Within PBE, a (111) slab of Cs₂TeI₆ (cesium tellurium iodide) [Fm3̄m, no. 225] (20.1-Å-thick slab) is found to have an electron affinity of 4.26 eV.
Within r²SCAN+SOC, a (010) film of Ta2AsP (about 8 Å thick ({100} on the underlying tetragonal axes), with Ge for the outermost As) is found to have an electronic density of states near the Fermi level (within about 0.2 eV) of 0.549 states/eV per atom.
The point defect P(Si) in B20 ruthenium monosilicide (1 out of 16) was studied in PET-OMAD-S (machine-learned potential), where its ΔE_sub equals 0.26 eV.
HfN (hafnium nitride) [Fm3̄m, no. 225] was studied in LDA, where its lattice constant a equals 4.446 Å. As measured, it has a = 4.525 Å.
Within PBE, the neutral point defect Va(Li) in ordered Na₀.₅Li₀.₅NbO₃ [R3, no. 146] (40-atom supercell) is found to have a net spin magnetisation per cell of 0.971 μB and a maximum local spin moment of 0.067 μB.
Within HSE06@PBE, cristobalite-like boron phosphate is found to have a theoretical largest E_g near the Fermi energy of 9.571 eV and a theoretical HOMO-LUMO energy gap ΔE_HL of 9.571 eV.
A (010) slab of orthorhombic platinum silicide (3.6-Å-thick slab) was studied in SevenNet-l3i5 (machine-learned potential), where its surface energy σ equals 1.13 J m⁻².
Sc4Au4SnGe3 [P-43m] was studied in AM05 (remark: doubtful: it includes the strain energy of another functional's geometry), where its heat of formation equals -0.72 eV per atom.
A (112̄0) slab of InScO₃ [P3m1, no. 156] (6.7-Å-thick slab) was studied in PBEsol, where its electron affinity equals 3.24 eV.
AlCu [R3̄m, no. 166] was studied in PET-MAD-S 1.6 (machine-learned potential), where its volume equals 13.4 Å³ per atom. Experimentally, AlCu (C2/m) has a volume of 14.03 Å³/atom (diffraction).
Within BLYP, a sheet of WSTe [R3m] (2 layers) (remark: doubtful) is found to have an E_vac − E_VBM of 5.45 eV.
Within LDA, a (100) slab of D023 hafnium trialuminide [I4/mmm, no. 139] (3.9-Å-thick slab) is found to have a surface energy σ of 1.97 J m⁻².
Within LDA, HfNbN2 [Pmma] is found to have an electronic density of states near the Fermi level (within about 0.4 eV) of 0.404 states/eV per atom.
The (0001) surface of GaP [R-3m] (12.9 Å film) was studied in PBE, where its theoretical electronic band gap equals 0.00 eV. In experiments on bulk GaP (phase not stated), the band gap is 2.3 eV (rounded value).
β-HgS [F-43m] was studied in PBEsol, where its volume equals 25.5 Å³ per atom. Experimentally, HgS (F-43m) has a volume of 25.05 Å³/atom (diffraction).
Mg₂CdZn₃O₆ [P31m, no. 157] was studied in r2SCAN, where its volume equals 12.4 Å³ per atom.